Within DFT (PBEsol), Ba5SrO2S4 [C2/m] (remark: doubtful) is found to have a conduction-band effective mass of 0.46 m₀.
ordered Rb2S0.5Se0.5 [P4/mmm] (+1% (001) biaxial strain) was studied in GAM (remark: without LO-TO splitting), where its highest optical phonon frequency at Γ equals 145 cm^-1.
Pb3Sn2HgTe6 [C2/m] was studied in DFT (PBEsol) (remark: without LO-TO splitting), where its highest optical phonon frequency at Γ equals 112 cm^-1.
Within r2SCAN meta-GGA, LiH3N3C3O3Cl [R3m] is found to have a cell length a of 7.725 Å, a theoretical density of 1.744 g cm⁻³ and a ⟨dNN⟩ of 1.253 Å. In the lab, LiH3N3C3O3Cl (R3m) shows a = 7.708, c = 9.448 Å (298 K, diffraction).
CuAgCoBr4 [I-4] (+1.5% uniaxial strain parallel to [110]) was studied in HSE06 hybrid DFT, where its mean atomic volume equals 30 Å^3/atom.
InAlS3 [Cmc21] was studied in rVV10, where its mean atomic volume equals 23 Å^3/atom.
Se4O9 [R-3] (-2% (0001) biaxial strain) was studied in vdW-DF3-opt1, where its energy difference ΔE with respect to the unstrained lattice equals 6.311 meV atom⁻¹ and its mean biaxial stress (tension positive) equals -4.096 GPa.
Within DFT (PBEsol), Ba4AgZn [P4/mmm] is found to have a c33 of 24.73 GPa, a c44 of 9.17 GPa, a ħω_p (directional average) of 3.155 eV, an ab-plane unscreened plasma frequency of 3.401 eV, a free-carrier plasma energy in the c direction of 2.596 eV and a ρ × λ (directional average) of 18.88 10⁻¹⁶ Ω m².